ZrCuSn in P63/mmc
functional: PBEsol
lowest Γ-point phonon frequency excluding acoustic modes (imaginary reported as negative): -67.45 cm-1

IrCu2Ga in P4/mmm
functional: PBEsol
Debye temperature (elastic): 362.6 K

MgMnCo2 in P4/mmm, -1.5% biaxial strain in the (001) plane
functional: r²SCAN+rVV10
average volume per atom: 12.2 A^3/atom

Li2YSbSe4 in P2/m
functional: LDA
remark: doubtful
me*: 0.34 m₀

BaPb2S3 in P-3m1
functional: PET-OMat-S (machine-learned potential)
lowest Γ-point phonon frequency excluding acoustic modes (imaginary reported as negative): 30.69 cm-1

TiIrRhAl6 in P4mm
functional: PET-OMat-S (machine-learned potential)
average volume per atom: 17.9 A^3/atom

NaIrF6 in R-3m
functional: PBEsol
average volume per atom: 13.8 A^3/atom

orthorhombic perovskite potassium niobium oxide, under biaxial strain of -0.8% in the (010) plane
functional: PET-OMat-S+D3(BJ) (machine-learned potential)
average volume per atom: 13.2 A^3/atom
observed: unstrained KNbO3 (Amm2): volume 12.94 Å³/atom (diffraction)

ordered In0.5Ga0.5P0.75As0.25 in Cmm2, fixed In2Ga2P3Sb cell
functional: LDA
calculated band gap: 0.28 eV

Ba3CdN2O in P4/mmm
functional: SevenNet-0 (machine-learned potential)
elastic stiffness c44: 23.59 GPa
VRH Poisson's ratio: 0.300
polycrystalline longitudinal sound velocity: 3.809 km/s
shear sound speed (polycrystalline): 2.036 km/s
Debye temperature (elastic): 234.1 K

CuGaSTe in I212121, fixed CuAlSTe cell
functional: r2SCAN
average nearest-neighbour interatomic distance: 2.392 Å
mean Ga-site bond distance (CN = 4): 2.470 Å

beta1-Cu3Al in Fm-3m, -0.75% uniaxial strain along [111]
functional: EAM (force field)
remark: without LO-TO splitting
highest phonon wavenumber at q = 0 (without LO–TO splitting): 412 cm-1

ordered GaTe0.5Se0.5 in P-6m2, +2.4% axial strain in the [11-20] direction
functional: DD-r²SCANH+SOC
calculated lowest direct bandgap: 0.909 eV
observed: GaTe0.5Se0.5 (alloy, monoclinic, C2/m): band gap 1.8 eV (nanostructure, photoluminescence)

Cu2AgAu in P2/m
functional: r2SCAN
lowest Γ-point phonon frequency excluding acoustic modes (imaginary reported as negative): 20.57 cm-1

CsHS in P21/m
functional: PET-OMAD-S (machine-learned potential)
average volume per atom: 29.4 A^3/atom

wurtzite Si0.5Ge0.5 in P63mc, at a pressure of 1.5 GPa
functional: HSE06
calculated band gap: 0.98 eV
observed: Si0.5Ge0.5 (alloy, amorphous): optical gap 1.45 eV (film, hydrogenated a-Si,Ge:H, about 50 at.% Ge, glow discharge, Tauc plot)